HSE predicts that Y6AlCr2N3 (C2/m, #12) (remark: not the ground state) has an average volume per atom of 20.3 Å^3/atom.

PET-OMat-S (machine-learned potential) predicts that orthorhombic barium titanate (+0.75% shear strain between [001] and [010]) has an energy relative to the unstrained structure of 0.034 meV per atom and a shearing stress (τ) of 0.092 GPa.

PET-OMat-S (machine-learned potential) predicts that phosphorus trioxide (Fdd2, #43) (remark: doubtful: it relaxed to a cell whose proportions differ from the given one's by over 8%) has an average volume per atom of 17.4 Å^3/atom. Experiment gives P2O3 (P21/m) a volume of 16.60 Å³/atom (diffraction).

GGA-PBEsol gives SrCuGa2Sn (Imm2, #44) a N(E) within ~0.2 eV of E_F of 0.365 states/eV per atom, a G_VRH of 25.92 GPa, a Young's modulus E in the Hill approximation of 68.07 GPa, a Drude plasma energy ħω_p averaged over directions of 5.705 eV, an orientationally averaged ρλ figure of merit of 13.30 10⁻¹⁶ Ω m² and a Hill-averaged Poisson ratio of 0.313.

vdW-DF2 gives Sr2Pd2FeRuGe4 (C222) a N(E) within ~0.4 eV of E_F of 0.679 states/eV per atom and a spin polarization P close to the Fermi level of -17.76 %.

r²SCAN gives CsKCaH4 (I4mm, #107) a conduction-band effective mass of 0.79 m₀.

r²SCAN gives Ga2AlPAs2 (P3m1, #156) a conduction-band effective mass of 0.09 m₀.

GW (G0W0@HSE06) predicts that Sr2CaO3 (P-3m1, #164) has a calculated band gap E_g of 5.71 eV.

r²SCAN predicts that HfCo2Cu (P4/mmm, #123) has an E_form of -0.10 eV/atom.

GGA-PBEsol predicts that δ-cesium lead iodide (Pnma, #62) has an average volume per atom of 43.7 Å^3/atom. Measurements on it find a volume of 44.51 Å³/atom (295 K, diffraction).

GGA-PBEsol predicts that HfLiZn (P-6m2, #187) has an elastic stiffness constant C13 of 36.55 GPa, an elastic stiffness constant C33 of 180.2 GPa, an elastic stiffness constant C44 of 25.15 GPa, a Drude plasma energy ħω_p averaged over directions of 4.355 eV, an in-plane Drude plasma frequency of 2.671 eV and a c-axis unscreened plasma energy of 6.529 eV.

GGA-PBEsol predicts that Sn2Be2SSe3 (P3m1) (remark: doubtful: the gap is so narrow that the bands may be crossed or inverted) has a calculated E_g (direct) of 0.274 eV.